Computed values

Calculations on zinc-blende GaAs in F-43m (+4.5% shear strain between [110] and [001]) with GW (G₀W₀@PBE) yield a calculated band-gap energy of 0.74 eV. Experiment gives unstrained GaAs (zincblende, F-43m) a band gap of 1.42 eV (298 K).
With DFT (PBEsol), we obtain for LiAuO in Fddd a calculated band-gap energy of 0.67 eV.
Calculations on CdZnSiO4 in Imma with HSE06@PBE yield a calculated band-gap energy of 3.36 eV.
With GW (G₀W₀@PBE), we obtain for HfZrO4 in P-4m2 a calculated band-gap energy of 5.89 eV.
With HSE06@PBE, we obtain for Cd3SiO5 in P4/nmm, #129 ((001) plane strained biaxially by +1%) a calculated band-gap energy of 2.45 eV.
Calculations on Ru2GeSi in P21, #4 with HSEsol (remark: doubtful: the step to a band edge, which was taken from another method's bands, may not hold here) yield a calculated band-gap energy of 0.64 eV. In the lab, RuSi0.5Ge0.5 (alloy, P213) shows a band gap of 0.2 eV (electrical transport).
Calculations on ScNbO4 in P-4m2 (at 3 GPa) with hybrid DFT (HSE06) yield a calculated band-gap energy of 3.32 eV. When ScNbO4 (P2/c) is measured, the optical gap is 4.8 eV (from a fit with excitons, not a Tauc plot, at room temperature, by diffuse reflectance, on a powder).
With hybrid DFT (HSE06), we obtain for Al2B2SbP3 in Fmm2, #42 a calculated band-gap energy of 0.51 eV.
Calculations on Ti2NbVSi8 (titanium niobium vanadium silicide) in C222, #21 (+6.75% [010]/[100] shear strain) with DFT (r2SCAN) yield a calculated band-gap energy of 0.00 eV.
Calculations on cubic ZnS with GW (G₀W₀@PBE) yield a calculated band-gap energy of 3.11 eV. Experimentally, it has a band gap of 3.6 eV (sphalerite).
Calculations on NaAgF2 (sodium silver fluoride) in P4/mmm, #123 with HSE06@PBE yield a calculated band-gap energy of 2.24 eV.
Calculations on YIn2N3 (yttrium indium nitride) in Immm, #71 (biaxially strained by +1.6% in the (001) plane, cell otherwise fixed) with HSE06@PBE yield a calculated band-gap energy of 0.93 eV.